Compound  Space group  Case  Theory  Remark  Net magnetic moment [μB/atom]  experimental value
Pt5MnP  No. 123  -  DFT (PBEsol)  -  0.6  saturation moment per atom 0.6414 μB (layered tetragonal, single crystal, in a saturating field, 2 K, magnetisation)
NiInO3  No. 161  -  MGGAC  -  0.2  -
ZrTiI5Br  Cm  -  rev-vdW-DF2  doubtful: the k-mesh, or the interpolation on it, may be too coarse  0.1  -
TiWHf2O8  No. 44  -  MS1  -  0.2  -
(110)-oriented Ni4Rh surface  No. 87  4.0 Å thick layer  DFT (LDA)  -  0.7  -
Au3FeCr2Hf3Si6  No. 22  -  DFT (r2SCAN)  -  0.6  -
(10-10)-oriented Fe3RuTa2 surface  No. 194  4.1 Å thick layer  DFT (PBEsol)  -  1.0  -
Co2CuAl4  I4/mmm  (110) surface, 9.8 Å film  r2SCAN+rVV10  -  0.4  -
Fe4Pd4Ni5  I4/m  (100) surface, 4.7 Å film  AM05  -  1.3  -
HfVO4  -  (001) film, about 10 Å thick ({110} on the underlying tetragonal axes), with S for the outermost O  DFT (r2SCAN)  doubtful: the k-mesh, or the interpolation on it, may be too coarse  0.2  -
Ba2NiN2  I4/mmm  (001) surface, 18.9 Å film  BEEF-vdW  -  0.4  -
HoH2O2Cl  P21/m  (010) surface, 3.6 Å film  PBEsol+SOC  -  0.6  -
Pt2VSSe5  No. 8  isolated sheet, 2 layers thick  r2SCAN+D3(BJ)  -  0.1  -
CoNi  R-3m  -  DFT (PBEsol)  -  1.1  Co0.5Ni0.5 (alloy, Fm-3m): saturation moment per atom 1.14 μB
Fe5Pd  P2/m  -  TM  -  2.3  -
InPu  No. 123  -  DFT (r2SCAN)  -  2.9  -
(11-20)-oriented VTaNa2Se4 surface  No. 187  8.6 Å thick layer  DFT (PBEsol)  doubtful  0.0  -
(110)-oriented PtCo2Fe surface  No. 99  5.6 Å thick layer  HSEsol  -  1.9  -
Sn2IrEu  No. 63  -  hybrid DFT (HSE06)  -  1.8  -
GaNi3Mn  -  (110) surface slab, ~8 Å thick, indexed on the ordered crystal's axes, outermost Ni replaced by Au  DFT (PBEsol)  -  0.8  -
(110)-oriented CuCo3Nb2 surface  No. 40  8.5 Å thick layer  HSE12s  -  1.0  -
(100)-oriented IrFe3 surface  No. 59  6.0 Å thick layer  MS-PBEl  -  2.0  -
TiFe2In  P4/mmm  (110) surface, 8.5 Å film  DFT (PBEsol)  doubtful  0.7  -
(010)-oriented Pt5Co surface  No. 65  17.4 Å thick layer  N12  -  0.6  -